stannite-type CuZn2InSe4 by perturbation theory (r²SCAN) -> high-frequency dielectric constant ε_∞ used in the AMSET calculation 8.0
tetragonal ThRu2Si2 in I4/mmm by r²SCAN -> volume per atom 17.3 Å³/atom
monoclinic Sr2Y3Te6 in C2/m by r²SCAN+rVV10 -> polarised reflectance contrast ΔR at 633 nm 0 points, average interband ε_2 from 800 to 2500 nm 0.0, average C_abs/V of a small sphere in water (λ = 700–1350 nm) 1.85 μm² per μm³, average C_abs/V of a small sphere in water (λ = 400–700 nm) 4.8 μm² per μm³
wurtzite-derived Zn2PN3 by HSEsol -> computed bandgap energy 4.28 eV [experiment: band gap = 3.7 eV (powder, diffuse reflectance)]
tetragonal TlSe by r²SCAN+rVV10 -> E_f -0.37 eV per atom [experiment: formation enthalpy = -14.57 kcal/mol, or -0.3159 eV/atom (298 K)]
monoclinic Mg(ClO4)2 in P2_1/c by r²SCAN+rVV10 -> DOS effective mass of electrons m_de 0.69 m_0, m*_DOS,h 7.32 m_0, minimum CB to CB+1 separation ΔE_min around the CBM 1.13 eV, electron effective mass in the lightest direction 0.61 m_0, heaviest principal electron mass 0.85 m_0, energy separation between the CBM and the opposite-spin conduction band edge 0.00 eV
trigonal BiScTeO6 in P-31c by AMSET without the carriers' screening of phonons (r²SCAN's bands fitted to HSE06's, with spin-orbit coupling) -> electron mobility at 300 K (AMSET) 35 cm² V⁻¹ s⁻¹, peak n-type thermoelectric power factor S²σ at 300 K from AMSET 1.4 μW/(cm K²), AMSET thermopower at n = 10¹⁹ cm⁻³ and T = 300 K -174 μV/K, ZT at optimal n-type doping (T = 300 K, assumed κ_L) 0.04, μ_e (AMSET, 300 K, second-best axis) 38 cm² V⁻¹ s⁻¹, polar optical phonon scattering rate of electrons in the pure crystal at 300 K 87.2 per ps
α-Mn3O4 by r²SCAN -> E_f -2.08 eV per atom [experiment: formation enthalpy = -328 kcal/mol, or -2.03 eV/atom]
monoclinic Gd5S7 (3 1 -1) in C2/m by r²SCAN+rVV10 -> vacuum work function 2.93 eV
orthorhombic ScHf2Ga3 in Imm2 by r²SCAN -> shear modulus 70 GPa, elastic modulus (E) 174 GPa
orthorhombic MgSnAsP in I2_12_12_1 by r²SCAN+rVV10 -> shear modulus 27 GPa, elastic modulus (E) 70 GPa
Rb2TeSe4 in C2/m, (22-1) surface by r²SCAN+rVV10 -> surface energy 0.32 J/m²
cubic Cu2HfIn in Fm-3m by r²SCAN, with independent particles -> film extinction coefficient at 365 nm 1.96, film refractive index at 365 nm 3.32
rhombohedral Sr2Zr7O16 (11-23) in R-3 by r²SCAN+rVV10 -> ionization potential (IP) 6.57 eV
In4SbP3 in P-43m, (211) surface by r²SCAN+rVV10 -> surface energy 0.88 J/m²
rhombohedral ordered In0.5Ga0.5F3 in R-3 by r²SCAN+U -> bulk modulus 30 GPa